| Crystal | Space group | System | Theory | Remark | Theoretical electronic band gap [eV] | observed |
|---|---|---|---|---|---|---|
| TiRh2Si | I4/mmm | (100) surface, 5.9 Å film | DFT (PBEsol) | - | 0.00 | - |
| tetragonal SrTiIr(100) | P4/nmm, tetragonal | slab thickness = 4.3 Å | DFT (PBEsol) | - | 0.00 | - |
| tetragonal BaSr2Ca3(110) | P4/mmm, tetragonal | slab thickness = 9.7 Å | hybrid DFT (HSE06) | - | 0.00 | - |
| CsMgBi | P4/nmm | (100) surface, 5.0 Å film | hybrid DFT (HSE06) | - | 1.34 | - |
| tetragonal PdCu8(100) | I4/mmm, tetragonal | slab thickness = 15.3 Å | hybrid DFT (HSE06) | - | 0.00 | - |
| KLiS | P4/nmm | (100) surface, 8.5 Å film | HISS | - | 3.58 | - |
| orthorhombic Co2Pd6Ni | Fmmm, orthorhombic | - | DFT (r2SCAN) | - | 0.00 | - |
| monoclinic nickel tungstate(010) | - | slab thickness = 11.2 Å | vdW-DF | not the ground state | 0.56 | bulk NiWO4 (monoclinic wolframite, P2/c): band gap = 3.0 eV (powder, 300 K, optical absorption) |
| orthorhombic TiWCoPt | Pmmm, orthorhombic | - | DFT (PBEsol) | - | 0.00 | - |
| Au6Ag5Ge | C2/m | (010) surface, 13.0 Å film | HSE12s | - | 0.00 | - |
| rhombohedral chromium gallium carbide (Cr2GaC) | R-3m, rhombohedral | (11-20) surface, slab thickness = 7.1 Å | hybrid DFT (HSE06) | - | 0.00 | bulk Cr2GaC (Cr2AlC type, P63/mmc): band gap = 0 eV (a metal, no gap) |
| Bi2S2Te | R-3m | - | HISS+SOC | - | 0.64 | - |
| monoclinic Pt2Pd6AsP | Cm, monoclinic | - | DFT (r2SCAN) | - | 0.00 | - |
| orthorhombic BaYAgTe3 | Cmcm, orthorhombic | - | hybrid DFT (HSE06) | - | 1.43 | - |
| zinc-blende gallium antimonide | - | - | hybrid DFT (HSE06) | - | 0.76 | band gap = 0.73 eV (zincblende, 300 K) |
| hexagonal TaW2 | P63/mmc, hexagonal | - | r2SCAN+SOC | - | 0.00 | - |